DFT results

DFT-PBEsol gives trigonal CuFeSe2 (space group P3m1) a density of states within about 0.2 eV of the Fermi level of 1.046 states/eV per atom, a mean Fermi velocity of 1.953 10⁵ m/s, a spin polarisation near the Fermi level of -36.10 % and a largest spin moment on one atom of 3.088 μB.
MACE-MPA-0+D3(BJ) (machine-learned potential) predicts that rhombohedral BiInGa2O6 (space group R3) has a bulk modulus of 147 GPa.
hybrid DFT (HSE06) predicts that trigonal BaSr2Ti3O9 (space group P-3m1) (+2.25% equibiaxial strain in (0001)) has a computed band gap of 3.03 eV.
In the lab, ZnO (F-43m) shows a band gap of 3.27 eV (zinc blende). hybrid DFT (HSE06) gives cubic ZnO (space group F-43m) a computed band gap of 2.29 eV.
HSE06@PBE gives monoclinic ordered Ba0.5Sr0.5Hf0.5Zr0.5O3 (space group P2/m) (at a pressure of 8 GPa) a computed band gap of 5.24 eV.
DFT-PBEsol predicts that PbZnSeTe (space group Fmmm) (at 4 GPa) has a volume of 23.2 Å³ per atom.
GLLB-SC predicts that tetragonal MgGeO2 (space group P4mm) (at a pressure of 3 GPa) has a hole mass (harmonic mean over directions) of 1.205 m_e.
PBE+D3(BJ) gives monoclinic Ga3Sb3Se4Te5 (space group Cm) a density of states within about 0.4 eV of the Fermi level of 0.287 states/eV per atom.
Experiment gives unstrained NiSi2 (Fm-3m) a volume of 13.17 Å³/atom (diffraction). PET-MAD-S 1.6 (machine-learned potential) gives cubic NiSi2 (space group Fm-3m) (+2% equibiaxial strain in (001)) a volume of 13.2 Å³ per atom.
MACE-MPA-0 (machine-learned potential) gives beta-Y2Si2O7 (+1% [001] uniaxial strain, lateral dimensions fixed) an energy relative to the unstrained cell of 0.769 meV/atom and a uniaxial stress, positive in tension of 1.823 GPa.
revTPSS predicts that hexagonal InSe (space group P6_3mc) has a density of states within about 0.2 eV of the Fermi level of 0.394 states/eV per atom.
DFT-PBE gives hexagonal KLiSO4 (space group P6_3) (remark: without LO-TO splitting) a highest zone-center phonon frequency of 1129 cm⁻¹.
Measurements on HfSe2 (P-3m1) find a band gap of 1.1 eV. GW (G0W0@PBE) predicts that CdI2-type HfSe2 has a computed band gap of 0.95 eV.
DFT (LDA) gives ScTlMo2O8 (space group P-3m1) (+2.4% uniaxial strain along [0001], other dimensions held) a computed band gap of 3.54 eV.
DFT-PBEsol gives In3Al5Sb8 (space group Cm) a volume of 31.1 Å³ per atom.
DFT-PBEsol gives Al4PAs3 (space group P-43m) (remark: without LO-TO splitting) a highest zone-center phonon frequency of 396 cm⁻¹.
DFT-PBE predicts that orthorhombic TiCuAl4 (space group Amm2) (+1% equibiaxial strain in (001)) has a density of states within about 0.2 eV of the Fermi level of 0.333 states/eV per atom, an energy relative to the unstrained cell of 1.550 meV/atom and a mean in-plane stress, positive in tension of 1.808 GPa.
PET-OMAD-S (machine-learned potential) gives orthorhombic SnWS4 (space group Imma) (+1% equibiaxial strain in (001)) an energy relative to the unstrained cell of 1.013 meV/atom and a mean in-plane stress, positive in tension of 0.722 GPa.
SevenNet-0 (machine-learned potential) predicts that tetragonal HfNbO4 (space group I4_1/amd) has a volume of 10.8 Å³ per atom.
DFT-PBEsol predicts that cubic ordered Cd0.25Zn0.75O (space group P-43m) (remark: doubtful: the gap is so narrow that the bands may be inverted) has a hole mass (harmonic mean over directions) of 0.165 m_e.
DFT-PBE predicts that a nanosheet of FeClI has a density of states within about 0.2 eV of the Fermi level of 0.851 states/eV per atom, a spin polarisation near the Fermi level of -93.20 % and a largest spin moment on one atom of 3.330 μB.
DFT (r2SCAN) predicts that monoclinic Pb3Zr2TiO9 (space group Pm) (remark: doubtful) has a mean electron effective mass of 0.60 electron masses.
WC gives monoclinic PdNi3Si4 (space group Pm) (uniaxial strain ε = -1.2% along [001]) a computed band gap of 0.00 eV.
DFT-PBEsol gives L12 Fe3Pd (space group Pm-3m) a density of states within about 0.2 eV of the Fermi level of 1.072 states/eV per atom, a spin polarisation near the Fermi level of -70.76 %, a shear modulus (Hill average) of 40.43 GPa, a Young's modulus (Hill average) of 113.1 GPa, an elastic constant C11 of 204.6 GPa and an elastic constant C12 of 175.8 GPa.
SevenNet-l3i5 (machine-learned potential) predicts that trigonal Ga4Al2N3P3 (space group P3m1) (remark: without LO-TO splitting) has a highest zone-center phonon frequency of 585 cm⁻¹.
DFT (r2SCAN) gives a nanosheet of Ta4MoS10 (+3.2% in-plane biaxial strain) a work function of 6.08 eV.
Experimentally, CdS (P63mc) at ambient pressure has a volume of 25.12 Å³/atom (diffraction). DFT (r2SCAN) predicts that wurtzite CdS (at a pressure of 3 GPa) has a volume of 24.2 Å³ per atom.
DFT (r2SCAN) gives monoclinic TaNbO5 (space group P2_1/m) a lattice constant a of 3.918 Å, a lattice constant b of 3.832 Å, a lattice constant c of 12.99 Å, a density of 6.027 g/cm³, a mean distance to the nearest neighbour of 1.880 Å and a β of the conventional cell of 90.07 °.
DFT-PBE gives tetragonal Mn2Fe2PtNi5 (space group P4mm) (uniaxial strain ε = +0.5% along [001]) a density of states within about 0.2 eV of the Fermi level of 1.013 states/eV per atom, a spin polarisation near the Fermi level of -41.19 %, a largest spin moment on one atom of 3.345 μB, an energy relative to the unstrained cell of 0.118 meV/atom and a uniaxial stress, positive in tension of 0.451 GPa.
DFT (r2SCAN) gives HfTaSi3Ge (space group Cm) a density of states within about 0.4 eV of the Fermi level of 0.375 states/eV per atom.
In experiments on SnSe (Pnma), the formation enthalpy is -88.6 kJ/mol. rev-vdW-DF2 gives NaCl-type SnSe a formation energy of -0.48 eV per atom.
DFT-PBE gives trigonal EuMg2Bi2 (space group P-3m1) (remark: doubtful) a density of states within about 0.2 eV of the Fermi level of 0.232 states/eV per atom and a spin polarisation near the Fermi level of 91.53 %.